DFT results

Ca2ScIn2GaO8 in Pmc2_1 by HSE06 -> theoretical least direct gap 4.49 eV, density 5.58 g/cm³, energy above competing phases 32 meV/atom
BeGeN2 in Pna2_1 by HSE06 -> theoretical least direct gap 5.10 eV, theoretical band gap with spin-orbit coupling 5.09 eV, density 4.99 g/cm³, energy above competing phases -150 meV/atom [measured: BeGeN2 (Pmc21): band gap 4.9 eV (powder, diffuse reflectance)]
ordered Mg0.5Cd0.5Sb2 in F222 by HSE06 -> theoretical least direct gap 1.17 eV
FeGaBP3O12 in P63 by r2SCAN+U -> theoretical least direct gap 3.13 eV, theoretical band gap with spin-orbit coupling 3.09 eV